DFT results

Within rSCAN, Pt4YSrC4 (F222, #22) (remark: doubtful: it includes the strain energy of another functional's geometry) is found to have a formation enthalpy of 0.23 eV atom⁻¹.

Within LAK, Mo4N3 (I4/mmm, #139) is found to have an electronic density of states near the Fermi level (within about 0.2 eV) of 0.883 states/eV per atom.

Within r2SCAN, Sn2Hg6Se7Te (Pm, #6) (remark: doubtful: it includes the strain energy of another functional's geometry) is found to have a formation enthalpy of -0.21 eV atom⁻¹.

fluorite-type Al2Pt was studied in EAM (force field), where its C11 equals 132.4 GPa, its C12 equals 112.2 GPa and its C44 equals -21.99 GPa.

A15 Nb3Si was studied in PW91, where its atomic volume equals 16.8 Å³ per atom. As measured, Nb3Si (Pm-3m) has a volume of 18.79 Å³/atom (diffraction).

Within PBE, CoEu3O4 (Pm-3m, #221) is found to have a magnetic moment of 2.76 μ_B/atom.

Within LDA, 2H-CuGaO2 (P63/mmc) is found to have an atomic volume of 10.6 Å³ per atom. Measurements on CuGaO2 (R-3m) find a volume of 11.32 Å³/atom (diffraction).

Within PBE, a 2D form of Bi2Te2S (uniaxial strain of +3.6% parallel to the shortest primitive vector) is found to have a lowest zone-centre optic mode frequency (negative when imaginary) of 31.03 cm^-1.

Within PET-OMat-S (machine-learned potential), LuFeTe3 (Pm-3m) is found to have a lowest zone-centre optic mode frequency (negative when imaginary) of -112.2 cm^-1.

cubic Laves phase LaMg2 was studied in MS2, where its atomic volume equals 27.7 Å³ per atom. Measurements on it find a volume of 28.14 Å³/atom (diffraction).

Within PBEsol, ZrHfO4 (Cmmm, #65) is found to have a calculated minimum vertical band gap of 3.614 eV.

pyrite-type MgTe2 ((111)-plane biaxial strain: -1.5%) was studied in LDA, where its elastic strain energy equals 3.497 meV atom⁻¹ and its avg. in-plane stress (+ = tension) equals -1.379 GPa.

AuAg3I4 (P3m1, #156) (-1.5% (0001) biaxial strain, out-of-plane dimension fixed) was studied in PBE0@PBE, where its calculated E_gap equals 2.51 eV.

Ca2NH (P-3m1) was studied in PBEsol, where its formation enthalpy equals -0.82 eV atom⁻¹.

Within PBE, NbCoPtSi3 (Pmc21) is found to have an atomic volume of 14.6 Å³ per atom.

Within PET-OMat-S (machine-learned potential), CuMgSe2 (R3m) (+2% uniaxial strain along [0001]) is found to have an elastic strain energy of 1.408 meV atom⁻¹ and an applied uniaxial stress (σ > 0 for tension) of 0.925 GPa.

Within r2SCAN, HfRhGe (P-62m) (+2% biaxial strain in the (0001) plane) is found to have an electronic density of states near the Fermi level (within about 0.2 eV) of 0.680 states/eV per atom and an avg. in-plane stress (+ = tension) of 3.816 GPa.

Within PBEsol, Ni3MoGe2Si2 (Pm, #6) (at the lattice parameters of CoNi3Ge2Si2) is found to have an electronic density of states near the Fermi level (within about 0.2 eV) of 0.466 states/eV per atom.

Cu2PbGeS4 (I-4) (+1.2% biaxial strain in the (001) plane) was studied in PBEsol (remark: doubtful), where its CBM effective mass equals 0.43 m₀.

Within r2SCAN, Nb2TaN3 (P21/m, #11) (uniaxially strained by +2% along [001], zero transverse strain) is found to have a mean nearest-neighbor separation of 2.199 angstrom, a smallest first-neighbour distance of nitrogen of 2.175 angstrom and a longest N–neighbour distance in the first coordination sphere of 2.326 angstrom.

Within PBE+D3(BJ), zinc blende CdS is found to have a Hill-averaged Poisson ratio of 0.378, a longitudinal wave speed c_L in a polycrystal of 4.111 km/s, a S-wave velocity of the polycrystalline material of 1.821 km/s and a θ_D^el of 208.9 K. Experiment gives CdS (P63mc) a Poisson's ratio of 0.38, a transverse speed of sound of 1.79 km/s and a Debye temperature of 215 K (from elastic constants, low-temperature limit, T = 0). Experiment gives CdS (hexagonal, point group 6mm, P63mc) a longitudinal speed of sound of 4500 m/s (single crystal, extensional mode).

Cr2F5 (C2/c, #15) was studied in PBE, where its crystallographic density D_x equals 3.517 g/cc, its mean nearest-neighbor separation equals 1.937 angstrom, its a-axis length equals 8.121 angstrom, its lattice parameter b equals 7.516 angstrom, its length of lattice vector c equals 7.211 angstrom and its β angle of the conventional unit cell equals 121.4 °. Experimentally, it has a = 7.773, b = 7.54, c = 7.44 Å (single crystal, 295 K, single-crystal diffraction, on the paper's own axes).

Within r²SCAN0, rutile-type FeF2 (uniaxially strained by +1% along [001]) is found to have a calculated minimum vertical band gap of 4.853 eV and a largest local magnetic moment (spin contribution) of 3.762 μB. Measurements on unstrained FeF2 (rutile, P42/mnm) find an ordered moment of 3.93 μB (single crystal, for Fe, high-energy nonresonant magnetic x-ray diffraction).

K2SeOF4 (Cmcm) was studied in r2SCAN, where its CBM effective mass equals 2.54 m₀.

TiSrO3 (Imma, #74) (uniaxially strained by -1.5% along [100]) was studied in rigid-ion Morse (force field) (remark: doubtful), where its elastic strain energy equals 2.244 meV atom⁻¹ and its applied uniaxial stress (σ > 0 for tension) equals -3.997 GPa.

Within revPBE, CdMgSSe (R3m, #160) (uniaxially strained by +2.4% along [0001]) is found to have a calculated minimum vertical band gap of 1.792 eV.

GaAl5N6 (P31m, #157) was studied in LDA, where its hole eff. mass (directional harmonic avg.) equals 0.658 m₀.

In3Sc4N7 (R-3m, #166) (ordering with R-3m symmetry, 43% of pairs unlike) was studied in PW91 (remark: doubtful: it includes the strain energy of another functional's geometry), where its ΔE relative to the R3m configuration equals 10.41 meV atom⁻¹.

Within r2SCAN, AuScSi (P-6m2, #187) (remark: doubtful: the average over energy may be far from the value at the Fermi level itself, and can even change the other way) is found to have an electronic density of states near the Fermi level (within about 0.2 eV) of 0.274 states/eV per atom.

B2 MoTa (at the lattice parameters of WMo) was studied in PBE, where its electronic density of states near the Fermi level (within about 0.2 eV) equals 0.554 states/eV per atom, its average Fermi velocity equals 8.453 10⁵ m/s, its G_H equals 101.0 GPa, its Hill-averaged Young's modulus equals 271.0 GPa, its C11 equals 460.8 GPa and its C12 equals 198.0 GPa.

ZrVSiGe (Pmm2) (+2.4% biaxial strain in the (001) plane, other dimensions held) was studied in PBEsol, where its electronic density of states near the Fermi level (within about 0.2 eV) equals 0.901 states/eV per atom, its elastic strain energy equals 19.22 meV atom⁻¹ and its avg. in-plane stress (+ = tension) equals 7.760 GPa.

NbAsI (P3m1, #156) was studied in r2SCAN (remark: doubtful: it includes the strain energy of another functional's geometry), where its formation enthalpy equals -0.27 eV atom⁻¹.